ordered RuGe0.25Si0.75 [R3, rhombohedral], +3% uniaxial deformation along [0001]
functional: PBEsol
lattice constant a: 6.610 Å
lattice constant c: 8.502 Å
density: 8.688 g/cm³
mean distance to the nearest neighbour: 2.396 Å
shortest distance from Ge to its first shell of neighbours: 2.468 Å
longest distance from Ge to its first shell of neighbours: 2.969 Å

AsIn8N7 [R3, rhombohedral]
functional: GFN1-xTB (tight binding)
remark: doubtful: it relaxed to a cell whose proportions differ from the given one's by over 8%
elastic constant C44: 23.91 GPa
Poisson's ratio (Hill average): 0.351
longitudinal speed of sound in a polycrystal: 3.945 km/s
transverse speed of sound in a polycrystal: 1.891 km/s
elastic Debye temperature: 246.7 K

AlB5N6 [P-6m2]
functional: HSEsol
theoretical band gap: 4.65 eV

tetragonal Ruddlesden-Popper Hf2O7Sr3 [I4/mmm, tetragonal]
functional: PBE
lattice constant a: 4.130 Å
lattice constant c: 21.03 Å
density: 6.775 g/cm³
mean distance to the nearest neighbour: 2.200 Å

C3Ge2 [R3m, rhombohedral], (0001) in-plane biaxial strain of -0.75%
functional: r²SCAN+rVV10
lattice constant a: 2.851 Å
lattice constant c: 46.77 Å
density: 5.486 g/cm³
mean distance to the nearest neighbour: 1.769 Å
shortest distance from Ge to its first shell of neighbours: 1.853 Å
longest distance from Ge to its first shell of neighbours: 2.502 Å

HfTiSe4 [I-4m2], at 5 GPa
functional: PBE+U+SOC
theoretical band gap: 0.00 eV

AgCuIn2Se4 [Aem2, orthorhombic]
functional: PET-OMat-S (machine-learned potential)
formation energy: -0.40 eV per atom

gamma-Ge3N4 [Fd-3m], -0.75% biaxial strain in the (001) plane
functional: r²SCAN0
theoretical smallest direct gap: 4.435 eV

MoSSe, 2D sheet, biaxially strained in plane by -1%
functional: HSE06@PBE
remark: doubtful
ionization energy: 5.50 eV

B2CoMn [Pmn2_1, orthorhombic], +2.4% uniaxial deformation along [001]
functional: PBE
volume: 8.1 Å³ per atom

CaH2O2, 2D sheet, biaxially strained in plane by +3%
functional: PW91
ionization energy: 5.00 eV

ordered PtGe0.5Si0.5 [Pmn2_1, orthorhombic], (010) in-plane biaxial strain of +0.5%
functional: PBE
density of states within about 0.2 eV of the Fermi level: 0.249 states/eV per atom
energy relative to the unstrained cell: 0.442 meV/atom
mean in-plane stress, positive in tension: 0.945 GPa

TaTi3Si2Ge2 [Pmmm]
functional: PBE
density: 6.924 g/cm³
mean distance to the nearest neighbour: 2.617 Å
lattice constant a: 3.652 Å
lattice constant b: 4.578 Å
lattice constant c: 7.545 Å
mean distance from the Ta site to its 12 nearest neighbours: 2.849 Å

NbS5Ta [Imma, orthorhombic], at 0.5 GPa
functional: PBE
remark: doubtful: the average over energy may be far from the value at the Fermi level itself, and can even change the other way
density of states within about 0.4 eV of the Fermi level: 0.419 states/eV per atom

MgMn5S3Se3 [P3m1, trigonal]
functional: revPBE
remark: doubtful: it includes the strain energy of another functional's geometry
formation energy: -0.70 eV per atom

cotunnite-type F2Pb, (001) biaxial strain, ε_∥ = +3.6%, ε_⊥ = 0
functional: PET-OMAD-S (machine-learned potential)
energy relative to the unstrained cell: 11.92 meV/atom
mean in-plane stress, positive in tension: 3.073 GPa

Au4InAg [R3]
functional: PBEsol
density of states within about 0.2 eV of the Fermi level: 0.294 states/eV per atom

AgNi [P-6m2, hexagonal]
functional: EAM (force field)
shear modulus (Hill average): 36.25 GPa
Young's modulus (Hill average): 99.23 GPa
elastic constant C11: 177.2 GPa
elastic constant C12: 110.6 GPa
elastic constant C13: 89.08 GPa
elastic constant C33: 201.5 GPa

BaSrRu2O6 [Imm2], +2% biaxial strain in the (001) plane, other dimensions held
functional: LDA
spin polarisation near the Fermi level: -1.28 %
mean in-plane stress, positive in tension: 7.954 GPa

Fe2GeO4 [Fd-3m, cubic]
functional: r2SCAN
density of states within about 0.4 eV of the Fermi level: 0.380 states/eV per atom
spin polarisation near the Fermi level: -98.49 %
largest spin moment on one atom: 3.631 μB
lab value: ordered moment = 3 μB (for Fe, give or take 0.1, in a non-coplanar order with six propagation vectors, by neutron diffraction, on a single crystal)

Ge2Ni [Cmce, orthorhombic]
functional: PBEsol
density of states within about 0.4 eV of the Fermi level: 0.369 states/eV per atom

NiSi2 [Fm-3m, cubic], (111) biaxial strain, ε_∥ = +2%, ε_⊥ = 0
functional: PW91
theoretical band gap: 0.00 eV

YScSn [I4/mmm]
functional: PET-OMat-S (machine-learned potential)
elastic constant C44: 35.05 GPa

Na4O4Pt [I4/m, tetragonal]
functional: MACE-MPA-0 (machine-learned potential)
formation energy: -1.30 eV per atom

B2NP [P3m1, trigonal]
functional: LAK
theoretical band gap: 0.00 eV

Al2O4Zn spinel, (001) in-plane biaxial strain of +1.2%
functional: PBEsol
remark: doubtful
hole mass (harmonic mean over directions): 0.874 m_e

HfSnS2Se2, sheet
functional: PBEsol
work function: 5.88 eV

CdZnSeTe [P3m1], +0.75% biaxial strain in the (11-20) plane
functional: PBE
electron effective mass: 0.07 electron masses

InGa3N3As [P3m1], +2.4% uniaxial strain along [0001]
functional: PET-OMAD-S (machine-learned potential)
volume: 15.1 Å³ per atom

Co2PtRuSi8 [R3m, rhombohedral]
functional: PET-OMat-S (machine-learned potential)
remark: without LO-TO splitting
highest zone-center phonon: 367 cm⁻¹

Pt3S2Se4 [C2/m, monoclinic]
functional: optB88-vdW
remark: doubtful: it relaxed to a cell whose proportions differ from the given one's by over 8%
lowest optical phonon at the zone centre (negative if imaginary): 88.46 cm⁻¹

GeHf2O6 [C2, monoclinic]
functional: PBE
electron effective mass: 0.58 electron masses